Computed values

* NbVW$_2$ (P4/mmm): r2SCAN volume 15.6 Å³/atom
* BeCd$_3$S$_2$Te$_2$ (Fmm2): PBEsol volume 25.8 Å³/atom
* Co$_3$NiSi$_8$ (Pm$\bar{3}$m), +4.5% biaxial strain in the (110) plane: PET-OMAD-S (machine-learned potential) volume 13.1 Å³/atom
* Ir$_3$Rh (P4/mmm): SevenNet-0 (machine-learned potential) volume 14.5 Å³/atom
* CaAg$_3$Ga$_2$ (Cmmm): HISS volume 19.9 Å³/atom
* PbTiF$_6$ (Fm$\bar{3}$m), -3% uniaxial strain along [001]: r2SCAN volume 19.7 Å³/atom
* Ag$_2$HgGeSe$_2$Te$_2$ (Fmm2), -1.5% uniaxial strain along [100]: PET-MAD-S 1.6 (machine-learned potential) volume 29.3 Å³/atom
* YAuAg (Cmcm): r2SCAN volume 21.5 Å³/atom
* Ga2AlBSb4 (I-42m): PET-OMAD-S (machine-learned potential) volume 25.5 Å³/atom
* La$_2$VNiO$_6$ (R$\bar{3}$): HISS (remark: not the ground state) volume 11.7 Å³/atom
* Ru$_4$CuPtAl$_6$ (C2/m): PBEsol volume 13.2 Å³/atom
* cubic SrCl$_2$, -3% biaxial strain in the (001) plane: LDA volume 25.1 Å³/atom; vs observed: unstrained SrCl2 (Fm-3m): volume = 28.23 Å³/atom (diffraction)
* Cr$_3$W$_5$ (Im$\bar{3}$m): HSE06 volume 14.2 Å³/atom
* ordered In$_{0.5}$Ga$_{0.5}$P$_{0.5}$Sb$_{0.5}$ (Pmm2), +3% uniaxial strain along [100]: vdW-DF2 volume 31.0 Å³/atom
* YAlN$_2$ (I$\bar{4}$2d): MACE-MPA-0 (machine-learned potential) volume 13.0 Å³/atom
* In4SbPBi2 (I-4), +3% biaxial strain in the (001) plane: r2SCAN volume 34.9 Å³/atom
* wurtzite ZnO (P63mc), +2% uniaxial strain along [11-20]: PBEsol volume 11.8 Å³/atom; vs observed: unstrained ZnO (P63mc): volume = 11.90 Å³/atom (298 K, diffraction)
* KAuC2 (P42/mmc): LDA (remark: doubtful: it relaxed to a cell whose proportions differ from the given one's by over 8%) volume 22.3 Å³/atom
* Ba$_2$SiSe$_5$ (Cm): SevenNet-l3i5 (machine-learned potential) volume 31.7 Å³/atom
* Ti$_2$Ag$_4$Ni$_2$B (I4/mmm): r2SCAN volume 14.8 Å³/atom
* RuIr$_2$Ag (P3m1): r2SCAN volume 14.8 Å³/atom
* In2Ga4AlSb7 (Imm2): LDA volume 29.5 Å³/atom
* wurtzite Si$_{0.5}$Ge$_{0.5}$, at 2 GPa: AM05 volume 21.2 Å³/atom
* CaYCu$_4$ (F$\bar{4}$3m): rSCAN volume 16.9 Å³/atom
* beta-BaZrF$_6$: r2SCAN volume 15.0 Å³/atom; vs observed: volume = 15.02 Å³/atom (293 K, diffraction)
* CaSn$_2$Te$_3$ (Immm): PET-OMAD-S (machine-learned potential) volume 31.5 Å³/atom
* Ba$_2$PtCuN (P4/mmm): MACE-MPA-0 (machine-learned potential) volume 26.0 Å³/atom
* InAl$_2$PAs$_2$ (I$\bar{4}$m2), at 1 GPa: PET-OMat-S (machine-learned potential) volume 24.0 Å³/atom
* Nb$_3$B$_4$ (Immm), -0.8% biaxial strain in the (100) plane: r2SCAN+SOC volume 10.3 Å³/atom; vs observed: unstrained Nb3B4 (Immm): volume = 10.97 Å³/atom (diffraction)
* YRhNiIn (Imm2): r2SCAN volume 17.6 Å³/atom
* TaAuCo (P6$_3$/mmc): PBEsol volume 14.7 Å³/atom
* AlSBr (Pmn2$_1$): MACE-MPA-0+D3(BJ) (machine-learned potential) volume 27.0 Å³/atom